DFT results

YInN$_{2}$ (110) surface [P4/mmm], 7.1 Å thick film
functional: PBEsol
work function: 3.75 eV

ZrGeO$_{4}$ [P4/nbm], neutral Zr self-interstitial, supercell of 24 atoms
functional: PBE
computed widest gap near the Fermi level: 2.134 eV
computed gap between filled and empty levels: 0.602 eV

TiPt$_{2}$Se$_{6}$ [P$\bar{3}$m1], neutral Pt on the Ti site, 36-site supercell, all Δμ = 0 relative to the elemental phases
functional: PBE+D3(BJ)
formation energy: 2.65 eV

CdSnSb$_{2}$ [P3m1]
functional: optB88-vdW
lowest optical phonon at the zone centre (negative if imaginary): 29.10 cm⁻¹

cubic KZnF$_{3}$, neutral missing K atom, supercell of 35 atoms
functional: r2SCAN+D3(BJ)
computed widest gap near the Fermi level: 4.800 eV
computed gap between filled and empty levels: 0.000 eV

SnGeSi$_{8}$C$_{10}$ [P1]
functional: GFN1-xTB (tight binding)
bulk modulus: 195 GPa

HfZr$_{4}$N$_{5}$ [C2/m], O dopant on a N site (site 1 of 3), substituted fraction x = 1/15
functional: MACE-MPA-0 (machine-learned potential)
substitution energy: -1.59 eV

GeSb$_{2}$Te$_{4}$ [R$\bar{3}$m]
functional: PET-OMAD-S (machine-learned potential)
volume: 28.8 Å³/atom

FeNi$_{4}$ [C2/m], Co dopant on a Ni site, substituted fraction x = 1/24
functional: r2SCAN
remark: doubtful: it includes the strain energy of another functional's geometry
substitution energy: 0.01 eV

alpha-Mg (0001) surface, 10.3 Å thick film
functional: PBEsol
surface energy: 0.65 J/m2
measured: Mg (P63/mmc): mean surface energy 0.79 J/m²

NiZnSn$_{2}$ (10$\bar{1}$0) surface [P$\bar{3}$m1], 10.8 Å thick film
functional: PBEsol
work function: 4.39 eV

Pb$_{2}$MoWO$_{8}$ [I$\bar{4}$]
functional: PBE
hole mass (harmonic mean over directions): 1.277 m_e

Zn$_{2}$SSe [P$\bar{4}$m2], Cl dopant on a S site, substituted fraction x = 1/8
functional: PBE
remark: doubtful
substitution energy: 1.28 eV

Ni3Zn2Sn2 [C2/m]
functional: PBEsol
remark: without LO-TO splitting
highest zone-center phonon: 255 cm-1

Li2GeO3 [Cmc21]
functional: rigid-ion Morse (force field)
volume: 11.0 Å³/atom
measured: volume 10.66 Å³/atom (diffraction)

anatase-type ZrO$_{2}$ (110) surface [I4$_{1}$/amd], 7.1 Å thick film
functional: PBE
surface energy: 1.58 J/m2
measured: ZrO2 (monoclinic, P21/c): mean surface energy 2.9 J/m² (surface enthalpy, hydrated surface, averaged over facets, calorimetry on nanoparticles)

CoPd$_{3}$Ge$_{2}$Si$_{2}$ [Pm]
functional: PBE
density of states within about 0.4 eV of the Fermi level: 0.326 states/eV per atom

ScP (11$\bar{2}$0) surface [P6$_{3}$/mmc], 3.7 Å thick film
functional: PBEsol
surface energy: 1.26 J/m2

Pt$_{2}$Si$_{3}$ [P6$_{3}$/mmc], neutral Pt self-interstitial, supercell of 30 atoms, under platinum-rich conditions
functional: PET-MAD-S 1.6 (machine-learned potential)
formation energy: 0.47 eV

CdZnCl$_{4}$ [C2/m], two-dimensional crystal, layer count 2
functional: r2SCAN
computed band gap: 4.56 eV

NaLaO2, (110) film, about 8 Å thick
functional: PBE
electron affinity: 1.69 eV

rock-salt ZrN (001) surface [Fm$\bar{3}$m], 9.1 Å thick film
functional: PBEsol
work function: 2.20 eV
measured: ZrN (Fm-3m): work function 3.9 eV

CdHgPI [Pmm2], neutral missing Hg atom, supercell of 32 atoms
functional: PBEsol
mean outward shift of the defect site's first shell of neighbours: -0.018 Å
largest shift of a host atom: 0.134 Å

Ta$_{2}$N [P$\bar{3}$1m]
functional: PET-OMAD-S (machine-learned potential)
formation energy: -1.08 eV/atom
measured: formation enthalpy -0.9352 eV/atom (298.15 K, combustion bomb calorimetry)